Sr₂Pd₂Ag [P4/mbm, #127]
functional: WC
remark: doubtful: it includes the strain energy of another functional's geometry
E_f: -0.5 eV/atom

Nb3Se [Pm-3n]
functional: r2SCAN meta-GGA
volume per atom: 17 Å³/atom

(010)-oriented Ta₂VO₆ surface [C2/m, #12], film thickness 3.7 Å
functional: r2SCAN+rVV10
magnetization M: 0.3 Bohr magnetons per atom

(110)-oriented Sc₂FeIn surface [P4/mmm, #123], film thickness 6.7 Å
functional: DFT-LDA
work function φ: 3.6 eV

La4YGa5 [P4/mmm], (101) surface, 10.8 Å film
functional: DFT (PBEsol)
DOS near EF (about ±0.2 eV): 0.836 states/eV per atom

Rh₂CuAl₈ [C2/m, #12]
functional: DFT-LDA
DOS near EF (about ±0.4 eV): 0.300 states/eV per atom

BaSe3 [Cmcm], (001) surface, 11.7 Å film
functional: r2SCAN+D4
computed band gap: 0.8 eV
expt.: bulk BaSe3 (P-421m): band gap = 1.6 eV (powder, optical absorption edge)

MgO [Fm-3m], Nb substituting for Mg, 3.7% Nb
functional: MGGAC
computed width of the largest electronic gap close to EF: 4.115 eV
computed E_gap (HOMO-LUMO): 1.738 eV
expt.: undoped MgO (rock salt, Fm-3m): band gap = 7.7 eV

Ca3InO [Pm-3m], Na substituting for Ca, 16.7% Na
functional: LDA (VWN)
DOS near EF (about ±0.4 eV): 0.512 states/eV per atom

VMo [Pmmn, #59]
functional: r2SCAN+SOC
remark: doubtful: it includes the strain energy of another functional's geometry
E_f: -0.1 eV/atom

B4AlSb2PAs2 [Imm2]
functional: SCAN
remark: doubtful: it includes the strain energy of another functional's geometry
ΔE_mix vs. Imm2 B₄AlP₃As₂ and Imm2 B₄AlSb₃As₂: 3.293 meV atom⁻¹

La₂ScZn₃Ga₄ [C222, #21]
functional: HSE06 hybrid DFT
DOS near EF (about ±0.4 eV): 0.299 states/eV per atom

(100)-oriented GaAl₄PAs₄ surface [Imm2, #44], film thickness 8.0 Å
functional: r2SCAN+D3(BJ)
electron affinity (EA): 4.1 eV

Ba₃Ta₂TiO₉ [P3̄m1, #164], N on the O site (next to 2 Ta), sublattice concentration 1/27
functional: r2SCAN+D3(BJ)
DOS near EF (about ±0.4 eV): 0.230 states/eV per atom

(110)-oriented MgSc₂Ir surface [Fm3̄m, #225], film thickness 11.7 Å
functional: MACE-MPA-0 (machine-learned potential)
surface energy: 1.1 J m⁻²

KN₂O₂SF₅ [P2₁/m, #11], P on the S site, sublattice concentration 1/4
functional: r2SCAN+rVV10
total magnetization of the cell: 1 μ_B
maximum local spin moment: 0.362 μ_B

InSiTe₃ [P3̄1m, #162]
functional: HSE06+D3(BJ)
computed width of the largest electronic gap close to EF: 0.821 eV
computed E_gap (HOMO-LUMO): 0.821 eV

wurtzstannite Cu₂HgGeS₄
functional: r2SCAN0
computed width of the largest electronic gap close to EF: 2.176 eV
computed E_gap (HOMO-LUMO): 2.176 eV
expt.: band gap = 1.6 eV (high-temperature orthorhombic)

(010)-oriented YBiO₄ surface [C2/c, #15], film thickness 16.6 Å
functional: r2SCAN+D3(BJ)
surface energy: 1.6 J m⁻²

V4WRu [Cmmm], (100) surface, 4.2 Å film
functional: r2SCAN meta-GGA
surface energy: 3.1 J m⁻²

(110)-oriented CrRu₂Zn surface [P4/mmm, #123], film thickness 8.1 Å
functional: MVS
work function φ: 4.8 eV

Ba₂CuN₂ [I4/mmm, #139]
functional: HSE06 hybrid DFT
computed band gap: 0.0 eV

K3B6O10Br [R3m], Rb substituting for K, 1 in 6
functional: PET-OMat-S (machine-learned potential)
substitutional energy: 0.1 eV

Ti₂Ru₃Ga [P3̄m1, #164], neutral Ti-on-Ga antisite defect, relative to the pure elements, supercell of 36 atoms
functional: HSE06 hybrid DFT
remark: doubtful: it includes the strain energy of another functional's geometry
ΔEf: -0.8 eV

Hf₂Cu₂Ga [P4/mbm, #127]
functional: r2SCAN meta-GGA
DOS near EF (about ±0.2 eV): 0.479 states/eV per atom

PbClI [P3m1, #156], freestanding sheet, 2L
functional: HSE06+BSE
Eb^exc of the direct-exciton ground state: 0.553 eV
optical gap (lowest bright exciton): 3.200 eV

K2TeBr4I2 [C2/m]
functional: HSE06 hybrid DFT
shortest nearest-neighbor distance: 2.712 angstrom

Sc₂NiIn₂Sn₄ [Cmmm, #65]
functional: DFT-LDA
DOS near EF (about ±0.2 eV): 0.541 states/eV per atom

MgLa₅Sc₂ [I4mm, #107]
functional: HSE12
DOS near EF (about ±0.4 eV): 0.872 states/eV per atom

Ga₂Al₄P₃Sb₃ [Pm, #6], neutral Cu interstitial defect, relative to the pure elements, supercell of 48 atoms
functional: revTPSS
remark: doubtful: it includes the strain energy of another functional's geometry
ΔEf: 1.4 eV

(112̄0)-oriented CoCu surface [R3̄m, #166], film thickness 7.4 Å
functional: DFT (PBEsol)
computed band gap: 0.0 eV

(010)-oriented Y₆RhZn₅ surface [Cmmm, #65], film thickness 7.4 Å
functional: r2SCAN meta-GGA
⟨dNN⟩: 2.987 angstrom
height difference between the highest and lowest nuclei in the film: 5.066 angstrom
shortest nearest-neighbor distance: 2.967 angstrom